Computed values

DFT-LDA run on HfSnGe2O8 (Cmmm), (010) surface, 9.9 Å film finished: E_vac − E_VBM = 7.33 eV
hybrid DFT (HSE06) run on beta-B2O3 (Cmc21), (010) surface, 6.9 Å film finished: calculated smallest direct gap = 8.437 eV
hybrid DFT (HSE06) run on chalcopyrite silver thioaluminate (I-42d, tetragonal), Ti atom occupying an Al lattice site (TiAl), 1 in 8 (remark: doubtful) finished: calculated max. energy gap near E_F = 2.194 eV; vs measured: undoped AgAlS2 (I-42d): band gap 3.13 eV (single crystal, room-temperature gap)
PBEsol+DMFT run on Mn2Co4SnPb (P4/mmm, tetragonal) finished: largest long-lived d-shell local moment in the paramagnetic state = 3.587 Bohr magnetons, maximum short-time (τ = 0) d-shell moment = 3.728 Bohr magnetons